Simulation summary

ZnBe2Se3 in Cc | HSE | computed smallest direct gap 3.82 eV | crystal density 4.69 g cm⁻³ | signed distance to the hull of all other phases (positive above) 18 meV atom⁻¹
Sc6Ir2O in P21/c, (001) surface | r²SCAN | work function φ 3.03 eV
Cu2SnSe2S in Cc, temperature: 300 | Boltzmann equation in r2SCAN (remark: without scattering by electrons) | Tr(κ_L)/3 at 300 K from DFT (r2SCAN) and the Boltzmann transport equation 3.62 W m⁻¹ K⁻¹ | lowest directional κ_L at 300 K (r2SCAN) 3.32 W m⁻¹ K⁻¹ | r2SCAN anisotropy ratio (max/min) of the lattice thermal conductivity κ_L at 300 K 1.22
Heusler GaMnCo2 | r²SCAN | heat of formation -0.22 eV/atom; vs expt.: formation enthalpy -120 kJ/mol (powder, 298 K, high-temperature direct synthesis calorimetry)
orthorhombic Li2Si2O5 in Ccc2 | HSE | heat of formation -2.74 eV/atom; vs expt.: formation enthalpy -602.5 kcal/mol (298 K, crystalline, from the elements)
orthorhombic Pd5BaP3(010) surface in Cmcm | r²SCAN | surface energy per unit area 0.93 J m⁻²
orthorhombic Sn2CuBa(110) surface in Cmcm | r2SCAN+rVV10 | work function φ 2.79 eV
Ta2Al4C5 in R-3m | a learned potential, harmonic, on a structure that the potential relaxed and DFT didn't | minimum optical mode frequency at Γ from a machine-learning force field (MLFF, imaginary modes negative) 107 cm⁻¹ | ω_max(Γ) (MLIP, no LO-TO splitting) 852 cm⁻¹ | lowest phonon frequency at cell-doubling wavevectors from a machine-learning potential (negative if imaginary) 42 cm⁻¹ | imaginary soft-mode frequency from an ML potential (most negative value, 0 if none) 0 cm⁻¹ | highest phonon frequency from a machine-learned interatomic potential 900 cm⁻¹ | average phonon frequency from a machine-learning interatomic potential 449 cm⁻¹
IrTe6Br3 in R-3c | strained cells' levels (r2SCAN, without spin-orbit coupling) | hole deformation potential Ξ_h 2.5 eV
rhombohedral InZnAsS in R3m | r²SCAN | magnetic moment 0.00 μB/atom
orthorhombic Ti2HfN in Cmmm | phonons alone in r2SCAN, at 300 K | electron MFP at 300 K from r²SCAN 9.0 nm
ternary skutterudite Rh2Ge3S3 in R-3 | r²SCAN | crystal density 6.00 g cm⁻³ | signed distance to the hull of all other phases (positive above) -84 meV atom⁻¹ | E_coh 4.54 eV/atom; vs expt.: RhGe1.5S1.5 (alloy, skutterudite-type): density 6.09 g/cm³ (298 K, X-ray diffraction)
monoclinic K2TeS3 in P2_1/c | Boltzmann equation in r2SCAN | relative coherence contribution to the lattice thermal conductivity at 300 K (BTE, r2SCAN) 26.78 % | κ_L,max/κ_L,min at 300 K (r2SCAN, BTE) 1.67 | lowest directional κ_L at 300 K (r2SCAN, phonon BTE) 0.48 W m⁻¹ K⁻¹ | ⟨Γ/ω⟩ (phonon BTE, r2SCAN, 300 K) 5.18 % | avg. lattice thermal conductivity (LTC) at 300 K with the r2SCAN meta-GGA 0.60 W m⁻¹ K⁻¹
orthorhombic TiHf2O6(010) surface in Pbcn | r2SCAN+rVV10 | surface energy per unit area 1.51 J m⁻²
NbIr in Pmma | r2SCAN, intrinsic part, bands filled at 300 K | unconventional spin Hall conductivity (r²SCAN, spin polarisation along the spin flow) 189 ħ/e S/cm | spin-Hall conductivity (SHC) at the r²SCAN level 208 ħ/e S/cm
wurtz-kesterite ZnLi2GeSe4 | r²SCAN | computed band-gap energy 2.30 eV; vs expt.: band gap 2.5 eV (powder, diffuse reflectance)
orthorhombic Sn3Ti2O10 in Cmmm | r²SCAN | shear modulus 106 GPa | E-modulus 274 GPa
Sc6Sn2O in P-3m1 | r²SCAN (remark: the magnetic order is undecided) | magnetic moment 0.54 μB/atom
tetragonal La2Te in I4/mmm, wavelength: 633, thickness: 10 | GGA-PBEsol | b* 25 | chroma C* 25 | solar absorption efficiency of a flat surface 41 % | luminous transmittance in daylight (10 nm film) 45 % | width of the photon-energy range with indefinite permittivity 0.00 eV | polarization contrast in reflectance at 633 nm 15 points
rhombohedral Bi10Te3 in R-3m | r2SCAN+rVV10 | heat of formation -0.10 eV/atom
spinel Cu2GeO4 | Boltzmann equation in r2SCAN+U | κ_C/(κ_P + κ_C) at T = 300 K (r2SCAN+U phonon BTE) 3.00 % | average phonon linewidth-to-frequency ratio at 300 K from the Boltzmann transport equation with r2SCAN+U 1.10 %
cubic Re2MoTi in Fm-3m | G0W0@r2SCAN | G0W0 quasiparticle lifetime of electrons 2 eV above the Fermi level 15.7 fs | λ_IMFP of electrons at an energy of 2 eV (G0W0) 6.7 nm | λ_IMFP of electrons at an energy of 5 eV (G0W0) 1.6 nm | G0W0 hole lifetime at 2 eV 14.2 fs | G0W0 hole inelastic mean free path at 2 eV 6.4 nm
rhombohedral Hf4C3N in R-3m | r²SCAN | shear modulus 201 GPa | E-modulus 476 GPa
tetragonal IrLi4O5(110) surface in I4/m | r²SCAN | surface energy per unit area 0.60 J m⁻²
Cu2MgSiSe2S2 in Pmn21 | HSE | volume 20.6 Å^3/atom
orthorhombic Al5Cu5Sc2 in Pmmm | r²SCAN | magnetic moment 0.00 μB/atom
trigonal Al2TbGe2(10-12) surface in P-3m1 | r2SCAN+rVV10 | work function φ 4.24 eV
zinc-blende GeC in F-43m | Boltzmann equation in r2SCAN | κ_L,max/κ_L,min at 300 K (r2SCAN, BTE) 1.00 | lowest directional κ_L at 300 K (r2SCAN, phonon BTE) 286.39 W m⁻¹ K⁻¹ | mean fractional phonon linewidth ⟨Γ/ω⟩ at T = 300 K from r²SCAN 0.1 % | Tr(κ_L)/3 at 300 K from DFT (r2SCAN) and the Boltzmann transport equation 286.39 W m⁻¹ K⁻¹
orthorhombic Fe2VB4 in Immm | r²SCAN | volume 8.0 Å^3/atom
cubic BiAgCs2Br6 in Fm-3m | r2SCAN+rVV10 | crystal density 4.97 g cm⁻³ | signed distance to the hull of all other phases (positive above) -5 meV atom⁻¹ | E_coh 2.92 eV/atom
tetragonal Bi2ZnNd(112) surface in P4/nmm | r2SCAN+rVV10 | work function φ 4.12 eV
rhombohedral Er2TeSe in R-3m | r2SCAN+rVV10 | crystal density 8.93 g cm⁻³ | signed distance to the hull of all other phases (positive above) 33 meV atom⁻¹ | Fermi-level density of states 0.34 per eV per atom